Computed values

| Crystal | Symmetry | Method | Calculated E_gap [eV] | experiment |
|---|---|---|---|---|
| IrTe6Br3 | R-3c | HSE06+D3 | 1.68 | - |
| Y3InS6 | Pnnm | r2SCAN | 1.38 | - |
| Sr10MnRu4O20 | I4/mmm | r2SCAN | 0.00 | - |
| In3VO6 | R3 | r2SCAN+U | 0.86 | - |
| Hf3PtC | Cmcm | HSE06 | 0.00 | - |
| CuCdGaS3 | C2221 | HSE06 | 1.93 | - |
| CsAg3Te2 | C2/m | HSE06 | 1.07 | - |
| CsGaS3 | P21/c | r2SCAN | 2.88 | optical gap 2.78 eV (at an unstated temperature, by diffuse reflectance spectroscopy, on a powder) |